{"compound": "HgIn3NaSb4", "space_group": "P-43m, #215", "method": "r²SCAN+rVV10", "density [g/cm³]": 6.02, "energy above competing phases [meV/atom]": 67, "cohesive energy [eV/atom]": 2.50, "states at Fermi level [per eV per atom]": 0.00}
{"compound": "Au2Sn2O3", "space_group": "P4/nmm", "method": "r²SCAN+rVV10", "net magnetic moment [μB per atom]": 0.00}
{"compound": "ordered NiGa0.5Al1.5O4", "space_group": "P4122, #91", "method": "DFT (r2SCAN)", "shear strain at the peak stress [%]": 24, "ideal shear strength of the (001) planes along a [GPa]": 30.2}
{"compound": "C2TaTi2", "space_group": "P-3m1, #164", "method": "DFT (PBEsol)", "formation energy [eV per atom]": -0.77}
{"compound": "BCr2InS6", "space_group": "Pna21, #33", "method": "r²SCAN+rVV10", "computed least direct gap [eV]": 1.08}
{"compound": "GeTe", "space_group": "Cmcm, #63", "method": "r²SCAN+rVV10", "shear modulus [GPa]": 16, "Young's modulus [GPa]": 40, "measured": "GeTe (R3m): shear modulus = 20 GPa (resonant ultrasound spectroscopy at room temperature); GeTe (rhombohedral, R3m): Young's modulus = 58.5 GPa (ceramic, 300 K, derived from ultrasonic sound velocities)"}
{"compound": "Co2CuGe3", "space_group": "Pnma, #62", "method": "DFT (r2SCAN)", "formation energy [eV per atom]": -0.02}
{"compound": "MgSc2S4", "space_group": "Cmmm", "method": "DFT (r2SCAN)", "density [g/cm³]": 2.88, "energy above competing phases [meV/atom]": 121, "cohesive energy [eV/atom]": 5.02}
{"compound": "AgAlO3Zn", "space_group": "P21/m, #11", "method": "DFT (r2SCAN)", "net magnetic moment [μB per atom]": 0.00}
{"compound": "GeTa5", "space_group": "P-3c1, #165", "method": "DFT (r2SCAN)", "density [g/cm³]": 15.53, "energy above competing phases [meV/atom]": 45, "cohesive energy [eV/atom]": 7.45, "states at Fermi level [per eV per atom]": 0.88}
{"compound": "VCoB4", "space_group": "R3m", "method": "the RPA on the volume (on r²SCAN's orbitals)", "volume by the RPA [Å³ per atom]": 8.02}
{"compound": "NiO6SbSc2", "space_group": "P-31m, #162", "method": "r²SCAN+U+rVV10", "formation energy [eV per atom]": -2.38}